First-principles data

We ran r²SCAN on GaAlAs2 (space group R3m) and found that its lowest zone-center optical phonon frequency (negative if imaginary) is 56.39 cm-1.

We ran PET-OMat-S (machine-learned potential) on trigonal GaBiSO6 (space group P312) and found that its C44 is 70.76 GPa, its Poisson's ratio from the Hill-averaged bulk and shear moduli is 0.303, its longitudinal sound speed in the polycrystalline material is 6.192 km/s, its polycrystalline transverse sound velocity is 3.290 km/s and its Debye temperature from elastic constants is 483.0 K.

We ran PBEsol on Na2CdGeSe2S2 (space group C2) and found that its mean clamped-ion dielectric constant is 6.320 and its zero-frequency electronic refractive index (directional average) is 2.514.

When SnO2 (rutile, P42/mnm) is measured, the exciton binding energy is 0.033 eV (single crystal, 1.3 K, Rydberg of series n = 2 to 5, exciton absorption series) and the refractive index is 1.9968 (tetragonal). We ran HSE06+BSE on monoclinic SnO2 (space group P2_1) and found that its binding energy of the first direct exciton is 1.038 eV, its lowest bright exciton energy is 2.776 eV and its refractive index at 589 nm including excitonic effects is 1.992.

When orthorhombic Ti2ScN3 (space group Immm) is calculated with PBEsol, the longitudinal sound speed in the polycrystalline material is 10.08 km/s, the polycrystalline transverse sound velocity is 6.076 km/s and the Debye temperature from elastic constants is 934.4 K.

In the lab, NiP2 (C2/c) shows a volume of 14.59 Å³/atom (diffraction). When orthorhombic NiP2 (space group Pnnm) is calculated with PET-OMAD-S (machine-learned potential), the volume per atom is 13.5 Å3/atom.

When monoclinic SnPb2MgS4 (space group P2/m) is calculated with r²SCAN, the volume per atom is 23.9 Å3/atom.

We ran MACE-MPA-0 (machine-learned potential) on rhombohedral AuScS2 (space group R3m) and found that its C44 is 16.73 GPa, its Poisson's ratio from the Hill-averaged bulk and shear moduli is 0.392, its longitudinal sound speed in the polycrystalline material is 4.315 km/s, its polycrystalline transverse sound velocity is 1.820 km/s and its Debye temperature from elastic constants is 221.6 K.

When trigonal MoNaCsCl6 (space group P312) (+1.2% isotropic strain within the (0001) plane) is calculated with MACE-MPA-0 (machine-learned potential), the strain energy Es is 0.453 meV/atom and the average in-plane normal stress (+ tensile, − compressive) is 0.174 GPa.

We ran r2SCAN+D3(BJ) on epsilon-InSe (space group P-6m2) (+2.4% uniaxial strain along [0001]) and found that its strain energy Es is 1.298 meV/atom and its uniaxial stress (tension positive) is 0.554 GPa.

When trigonal Pd3Mg2Sb (space group P-3m1) is calculated with r2SCAN+D3(BJ)-ATM, the formation energy is -0.67 eV/atom.

We ran MS2 on Ag2In2Se3Te (space group C2) (remark: doubtful: it includes the strain energy of another functional's geometry) and found that its formation energy is -0.33 eV/atom.

We ran HISS on orthorhombic CaKCsBrI3 (space group Imm2) (using the CsRbCaBrI3 cell parameters) and found that its lowest zone-center optical phonon frequency (negative if imaginary) is -42.48 cm-1.

When orthorhombic TaAg3Se2Te2 (space group Cmm2) is calculated with r²SCAN, the volume per atom is 31.7 Å3/atom.

Experiment gives unstrained PbO2 (β, P42/mnm) an optical gap of 1.7 eV. When PbO2 (space group I41/amd) (+1.5% biaxial strain in the (100) plane) is calculated with LDA, the theoretical band-gap energy is 0.00 eV.

When tetragonal PtLaGe3 (space group I4mm) (uniaxial strain ε = +1.5% along [001]) is calculated with r²SCAN, the N(E) within ~0.2 eV of EF is 0.250 states/eV per atom, the strain energy Es is 1.748 meV/atom and the uniaxial stress (tension positive) is 1.687 GPa.

When monoclinic GaIn3SbPAs2 (space group Cm) is calculated with HSE06, the theoretical band-gap energy is 0.00 eV.

When tetragonal AlSi5Mo2Ru4 (space group I4/mmm) is calculated with r²SCAN, the formation energy is -0.50 eV/atom.

We ran PBEsol on orthorhombic AlGa3BSb5 (space group Imm2) (remark: without LO-TO splitting) and found that its maximum zone-center phonon frequency (no LO-TO splitting) is 476 cm-1.

We ran SevenNet-l3i5 (machine-learned potential) on Pt3InC (space group Pm-3m) and found that its formation energy is 0.21 eV/atom.

When hexagonal YRbO2 (space group P6_3/mmc) is calculated with PBEsol (remark: doubtful), the hole effective mass (harmonic mean over directions) is 1.485 m₀.

When SrZn2O3 (space group Immm) is calculated with r2SCAN+D3(BJ), the theoretical lowest direct band-gap energy E_dir is 2.467 eV.

When tetragonal VTi3CN3 (space group P4mm) is calculated with PBEsol, the lowest zone-center optical phonon frequency (negative if imaginary) is 184.2 cm-1.

When rhombohedral SnCa3Sr3S8 (space group R-3m) (uniaxial strain ε = +3% along [11-20]) is calculated with PBEsol (remark: doubtful), the static k value is 11.4.

We ran r²SCAN on K2Na2Mg3ZnP4 (space group Fmm2) and found that its static k value is 13.6.

When Hf3TiPd2 (space group P4mm) (-1.6% biaxial strain in the (001) plane) is calculated with r²SCAN, the lowest zone-center optical phonon frequency (negative if imaginary) is 61.79 cm-1.

When orthorhombic Ni2Sc2Ge (space group Immm) is calculated with PBEsol, the K0 is 127 GPa.

When tetragonal ScFe2CrN (space group P4/mmm) is calculated with GAM, the magnetic moment per atom is 0.33 μB per atom.

When tetragonal CuTi2Ge (space group P4/mmm) is calculated with HSEsol, the volume per atom is 14.3 Å3/atom.

We ran HSE06 on trigonal Ta2SrBa3O9 (space group P-3m1) (-1% isotropic strain within the (0001) plane) and found that its theoretical lowest direct band-gap energy E_dir is 5.076 eV.

We ran Stillinger-Weber (force field) on orthorhombic Hg2Cd2SeTe3 (space group Pmm2) (remark: without LO-TO splitting) and found that its maximum zone-center phonon frequency (no LO-TO splitting) is 228 cm-1.

When tetragonal AlCs2Cl5 (space group P4/mmm) is calculated with HSE06, the formation energy is -1.94 eV/atom.